With HISS, we obtain for WC-type MoC ((0001) biaxial strain, ε = +1.5%) a calculated VBM–CBM gap of 0.00 eV. Measurements on unstrained MoC (phase not stated) find a band gap of 0 eV (a metal, no gap).
Calculations on monoclinic HfScCu₂Si₂ in P2₁/m, #11 (under biaxial strain of +2.4% in the (100) plane, other dimensions fixed) with SG4 yield a calculated VBM–CBM gap of 0.00 eV.
With r2SCAN, we obtain for CaLaCo4Ge4 in P4/mmm a calculated VBM–CBM gap of 0.00 eV.
With HSE06, we obtain for Cu2PdSn in R3m (at 2.5 GPa) a calculated VBM–CBM gap of 0.00 eV.
With HSE06, we obtain for MgPbMo2O8 in I-4 a calculated VBM–CBM gap of 3.24 eV.
With HSE06, we obtain for tetragonal Sr₂ZrNi₃Sb₄ in P4̄m2, #115 a calculated VBM–CBM gap of 0.00 eV.
Calculations on Ca4ZnS5 in R-3m with r2SCAN yield a calculated VBM–CBM gap of 2.81 eV.
With r2SCAN+D3(BJ), we obtain for C6H22Br4N2Sn in P-1 (at 1 GPa) a calculated VBM–CBM gap of 4.52 eV.
With HSEsol, we obtain for monoclinic AuTlI₄ in C2/m, #12 (under an applied pressure of 2 GPa) a calculated VBM–CBM gap of 0.63 eV.
Calculations on triclinic C₉H₈BrNO₂ in P1̄, #2 (under an applied pressure of 6 GPa) with r2SCANh yield a calculated VBM–CBM gap of 2.20 eV.
Calculations on monoclinic ZnSb₂O₆ in C2/m, #12 (under an applied pressure of 20 GPa) with M05 yield a calculated VBM–CBM gap of 3.81 eV. When ZnSb2O6 (P42/mnm) at ambient pressure is measured, the band gap is 3.35 eV (powder, UV-vis diffuse reflectance).
With PBEsol+SOC, we obtain for monoclinic Ti₂Ni₇ in C2/m, #12 a calculated VBM–CBM gap of 0.00 eV.
Calculations on tetragonal TiTa₃Nb₂Ru₆ in P4mm, #99 with HISS yield a calculated VBM–CBM gap of 0.00 eV.
Calculations on Sr2LaTaO6 in C2/m (-3% biaxial strain in the (001) plane) with HSE06 yield a calculated VBM–CBM gap of 4.99 eV.
With HSE06, we obtain for orthorhombic Zn₃SeTe₂ in C222, #21 ((001) biaxial strain, ε = +1.5%) a calculated VBM–CBM gap of 0.98 eV.
Calculations on monoclinic InGa₃Al₄N₂As₆ in Cm, #8 with optB88-vdW yield a calculated VBM–CBM gap of 0.15 eV.
Calculations on Pt3S5Se in R3 with B3LYP yield a calculated VBM–CBM gap of 1.46 eV.
Calculations on tetragonal Pt₅SnSb in P4/mmm, #123 (under an applied pressure of 12 GPa) with r2SCAN yield a calculated VBM–CBM gap of 0.00 eV.
Calculations on orthorhombic Ca₃ZrTiRuO₉ in Amm2, #38 with HSE06 yield a calculated VBM–CBM gap of 0.00 eV.
With HSE06, we obtain for monoclinic Ti₆C₃S₂ in C2/m, #12 a calculated VBM–CBM gap of 0.00 eV.
Calculations on rhombohedral BaBiO₃ with HSE06 (remark: doubtful: the cell's symmetry or starting geometry may have kept it from a lower structure) yield a calculated VBM–CBM gap of 0.98 eV.
Calculations on stannite Cu2HgGeS4 in I-42m (-1% biaxial strain in the (110) plane) with HSE06 yield a calculated VBM–CBM gap of 1.17 eV. As measured, unstrained Cu2HgGeS4 (high-temperature orthorhombic, Pmn21) has a band gap of 1.6 eV.
With mBEEF, we obtain for WPb3S4Se4 in R3m a calculated VBM–CBM gap of 0.55 eV.
With N12-SX, we obtain for BaMg2LaCu in P4/mmm a calculated VBM–CBM gap of 0.00 eV.
Calculations on trigonal NaAgCdSeS in P3m1, #156 (uniaxial strain ∥ [11̄00]: +3%, transverse dimensions constant) with HSE06 yield a calculated VBM–CBM gap of 0.65 eV.
Calculations on monoclinic RbCuAg₂Se₂ in C2/m, #12 with HSE06 yield a calculated VBM–CBM gap of 2.69 eV.
Calculations on triclinic InSeCl₇ in P1, #1 with RS-DDH yield a calculated VBM–CBM gap of 5.02 eV.
Calculations on tetragonal Zr₄GaSi in I422, #97 (under an applied pressure of 3 GPa) with HSE12 yield a calculated VBM–CBM gap of 0.00 eV.
With HSE06+D3, we obtain for orthorhombic ZrBr₂Cl in Amm2, #38 a calculated VBM–CBM gap of 1.19 eV.
Calculations on rhombohedral InMgSb in R3m, #160 with rMS-RPBEl yield a calculated VBM–CBM gap of 0.00 eV.
Calculations on rhombohedral MgZnSn₂O₆ in R3, #146 with revTPSS yield a calculated VBM–CBM gap of 1.93 eV.
Calculations on rhombohedral TiSnPtS₆ in R3, #146 (under biaxial strain of +2% in the (0001) plane, other dimensions fixed) with rev-vdW-DF2 yield a calculated VBM–CBM gap of 0.43 eV.